Compound	Space group	Theory	Result	experiment
AlSc2N3	#139	DFT (r2SCAN)	Voigt–Reuss–Hill shear modulus 169.8 GPa; E_Hill 404.6 GPa; C11 452.6 GPa; C12 57.83 GPa; C13 133.7 GPa	-
indium monophosphide (InP)	-	Vashishta (force field)	Voigt–Reuss–Hill shear modulus 30.30 GPa; E_Hill 79.76 GPa; energy difference ΔE with respect to the wurtzite phase -3.97 meV atom⁻¹	shear modulus = 33 GPa, Young's modulus = 86 GPa
Sn5STe4	#139	PET-OMAD-S (machine-learned potential)	Voigt–Reuss–Hill shear modulus 21.33 GPa; E_Hill 55.13 GPa; C11 73.48 GPa; C12 53.20 GPa; C13 5.28 GPa; C33 124.0 GPa	-
Ag2GeTe3	#9	MACE-MPA-0 (machine-learned potential)	Voigt–Reuss–Hill shear modulus 9.33 GPa; E_Hill 25.56 GPa; νH 0.370; longitudinal wave speed cL in a polycrystal 2.810 km s⁻¹; speed of sound (shear waves, polycrystal) 1.275 km s⁻¹; Debye temperature from elastic wave velocities 134.3 K	-
YScInN3	#156	DFT (PBE)	Voigt–Reuss–Hill shear modulus 95.27 GPa; E_Hill 240.8 GPa; C11 329.2 GPa; C12 103.2 GPa; C13 84.51 GPa	-
Al2NP	#160	DFT (PBEsol)	Voigt–Reuss–Hill shear modulus 44.96 GPa; E_Hill 118.8 GPa; C11 163.0 GPa; C12 71.87 GPa; C13 73.70 GPa; C33 253.9 GPa	-
Hg4ZnS2Te3	#160	PET-OMat-S (machine-learned potential)	Voigt–Reuss–Hill shear modulus 15.19 GPa; E_Hill 40.37 GPa; νH 0.329; longitudinal wave speed cL in a polycrystal 2.925 km s⁻¹; speed of sound (shear waves, polycrystal) 1.477 km s⁻¹; Debye temperature from elastic wave velocities 156.4 K	-
wurtzite cadmium(II) selenide	#186	LAK	Voigt–Reuss–Hill shear modulus 14.73 GPa; E_Hill 40.15 GPa; C11 73.18 GPa; C12 41.65 GPa; C13 37.84 GPa	shear modulus = 15.3 GPa, Young's modulus = 50 GPa, C11 = 70.46 GPa (hexagonal, single crystal, 298 K), C12 = 45.2 GPa, C13 = 39.26 GPa (wurtzite, single crystal, 298 K, adiabatic)